First-principles data

Task: estimate the DD-RSH-CAM result for K$_{2}$Na$_{2}$ThO$_{4}$ (C2/m).
Answer: theoretical widest band gap in the vicinity of the Fermi level 5.295 eV and theoretical E$_{gap}$ (HOMO-LUMO) 5.295 eV

Task: estimate the HSE12s result for a neutral Ga-on-In antisite in ScInGa2N4 (R-3m) (32-atom cell).
Answer: theoretical widest band gap in the vicinity of the Fermi level 2.800 eV and theoretical E$_{gap}$ (HOMO-LUMO) 2.800 eV

Task: estimate the HSE06 result for Mg-site Au in Mg$_{2}$ZrO$_{4}$ (I4$_{1}$/amd) (1 of 8 replaced) (remark: doubtful: a hybrid seldom loses a moment, so this one has probably kept a false state from its start).
Answer: theoretical widest band gap in the vicinity of the Fermi level 2.239 eV, theoretical E$_{gap}$ (HOMO-LUMO) 0.000 eV, net spin magnetisation per cell 0.000 Bohr magnetons and largest local magnetic moment (spin contribution) 0.000 Bohr magnetons

Task: estimate the r2SCAN result for P substituting for In in wolframite-type InVO4 (P2/c) (1 in 4).
Answer: theoretical widest band gap in the vicinity of the Fermi level 2.057 eV and theoretical E$_{gap}$ (HOMO-LUMO) 0.280 eV

In experiments on MgMoO4 (C2/m), the optical gap is 4.97 eV (the energy at which the edge's Urbach tails converge, from 100 to 500 K, by optical absorption, on a single crystal).
Q: What does HSE06 give for O-site Ge (next to 1 Mg and 2 Mo) in wolframite-type MgMoO$_{4}$ (1 of 16 replaced)?
A: The theoretical widest band gap in the vicinity of the Fermi level is 1.697 eV and the net spin magnetisation per cell is 0.000 Bohr magnetons.

Task: estimate the DD-r2SCANH result for As-site Ge (site 1 of 4) in CdAl$_{4}$As$_{4}$Se (R3m) (1 of 16 replaced) (remark: doubtful: a missing or small moment may come from starting with too little spin, or none).
Answer: theoretical widest band gap in the vicinity of the Fermi level 1.554 eV, theoretical E$_{gap}$ (HOMO-LUMO) 0.000 eV, net spin magnetisation per cell 0.000 Bohr magnetons and largest local magnetic moment (spin contribution) 0.000 Bohr magnetons

Q: What does SOGGA11 give for Ti substituting for W in SrWO4 (C2/c) (1 in 4)?
A: The theoretical widest band gap in the vicinity of the Fermi level is 4.235 eV and the theoretical E$_{gap}$ (HOMO-LUMO) is 0.262 eV.

Task: estimate the PBEsol result for Cu-site Zn in ScCuSnS$_{3}$ (P2$_{1}$/m) (1 of 6 replaced).
Answer: theoretical widest band gap in the vicinity of the Fermi level 0.769 eV and theoretical E$_{gap}$ (HOMO-LUMO) 0.000 eV